Simulation summary

Calculations on Sr16Bi8AuSc7O48 (11-1) [No. 2] with r²SCAN yield a surface energy per unit area of 1.17 J/m^2.
Calculations on Al47PbSi16 [No. 139] with GGA-PBEsol yield a V/N of 15.9 Å³ per atom.
With r²SCAN, we obtain for CaYMgTaO6 [No. 7] a mass density of 6.07 g/cm^3, a decomposition energy ΔEd (compound minus competing phases) of -11 meV/atom and a cohesive energy of 6.71 eV per atom.
With r²SCAN, we obtain for cadmium diarsenide [No. 98] a compression modulus of 44 GPa.
As measured, KCu3S2 (C2/m) has a band gap of 1.46 eV (powder, UV-vis absorption). With DD-r2SCANH with spin-orbit coupling, we obtain for KCu3S2 [No. 12] a calculated VBM–CBM gap of 1.69 eV.
In the lab, SmAlO3 (Pnma) shows a volume of 10.46 Å³/atom (diffraction). With r²SCAN, we obtain for samarium aluminate [No. 62] a V/N of 10.4 Å³ per atom.
With r²SCAN, we obtain for PtGeAs (100) [No. 198] a workfunction of 4.82 eV.
Calculations on Mo4NiGe3 (321) [No. 140] (no spin) with r²SCAN yield a workfunction of 4.64 eV.
With r2SCAN+rVV10, we obtain for CaPb2MgTe2O12 [No. 35] a mass density of 6.81 g/cm^3, a decomposition energy ΔEd (compound minus competing phases) of 28 meV/atom and a cohesive energy of 4.35 eV per atom.
Calculations on the (011) surface of SrAu2SnSe4 [C2221] with r²SCAN yield a surface energy per unit area of 0.20 J/m^2.
Calculations on the (011) surface of SrTi2N3 [Immm] with GGA-PBEsol yield a workfunction of 1.34 eV.
With r²SCAN, we obtain for ThMnNi4 [No. 65] a mass density of 9.97 g/cm^3, a decomposition energy ΔEd (compound minus competing phases) of -16 meV/atom, a cohesive energy of 4.98 eV per atom and a total DOS at the Fermi energy of 0.48 per eV per atom.
With HSE, we obtain for CaY2Be2P4ON10 [Pc] a calculated smallest direct band-gap energy Eg,dir of 4.61 eV and a calculated band gap with SOC of 4.37 eV.
With r2SCAN+rVV10, we obtain for Sm5Ag2Sb [I4/mcm] a mass density of 8.17 g/cm^3, a decomposition energy ΔEd (compound minus competing phases) of 30 meV/atom and a total DOS at the Fermi energy of 0.99 per eV per atom.
With GGA-PBEsol, we obtain for K2Th2O5 [No. 12] a compression modulus of 61 GPa.
With r²SCAN, we obtain for In2GaN3 [Cm] a mass density of 6.73 g/cm^3, a decomposition energy ΔEd (compound minus competing phases) of 22 meV/atom and a cohesive energy of 3.93 eV per atom.
Calculations on Sb_{Te} in Li2InAlTeSe3 [No. 7] with r2SCAN+rVV10, against HSE06's band edges yield a donor ionization energy of 2.30 eV, an acceptor ionization energy of 1.53 eV, a depth of the defect's deepest level from the nearer band edge of 1.34 eV, an E_peak of the acceptor emission of 1.17 eV and a classical carrier capture barrier ΔEb of 0.95 eV.
Calculations on CdIn2GeP4 [I-42m] with HSE yield a calculated VBM–CBM gap of 1.58 eV.
Calculations on zinc germanium nitride [No. 122] with r²SCAN yield a magnetic moment per atom of 0.00 μB per atom.
With r²SCAN, we obtain for Zr12Sn2WTcO32 [No. 42] a highest magnetic moment on any atom of 2.25 μB and a net magnetization of 0.00 T.
With r²SCAN, we obtain for Al38VN39 [P31m] a decomposition energy ΔEd (compound minus competing phases) of 27 meV/atom and a cohesive energy of 5.80 eV per atom.
With r²SCAN, we obtain for MgZrRh2 (210) [No. 225] a workfunction of 3.64 eV.
Calculations on Ti10NbV17S48 [No. 12] with r²SCAN (remark: the magnetic order is undecided) yield a magnetic moment per atom of 0.45 μB per atom.
Calculations on ScTc4Ge2 [No. 136] with GGA-PBEsol yield a magnetic moment per atom of 0.00 μB per atom.
Calculations on Zr3Ir4Si4 [No. 71] with r²SCAN yield a calculated VBM–CBM gap of 0.00 eV.
With RPBE, we obtain for MnFe3Si4 (10-11) [No. 146] (slab: large) an E_ads(H) from RPBE of -0.25 eV, an E_ads(S) from RPBE of -1.33 eV and a hydrogen adsorption energy minus sulfur adsorption energy calculated with the RPBE functional of 1.08 eV.
Calculations on Sn13O24(SO4)2 [No. 65] with HSE yield a ΔHf of -1.55 eV per atom.
Calculations on Ca2GeSiN4 [No. 82] with GGA-PBEsol yield a hydrogenic donor ionization energy ED of 26.5 meV, a hydrogenic donor radius of 18.4 angstrom and a static dielectric constant for point-charge screening of 14.8.
With r²SCAN, we obtain for Ti8Ge3N6 [No. 187] a ΔHf of -1.50 eV per atom.
Calculations on Li2GaC3 [No. 164] with r2SCAN+rVV10 yield a calculated VBM–CBM gap of 0.00 eV.
Calculations on the (10-10) surface of Ca2HfO4 [P-62m] with r²SCAN yield an EA (semi-local DFT) of 2.49 eV and a depth of the valence band maximum below the vacuum level in semilocal DFT of 6.13 eV.
With r2SCAN+rVV10, we obtain for CsSn2Br5 (310) [No. 140] a surface energy per unit area of 0.24 J/m^2.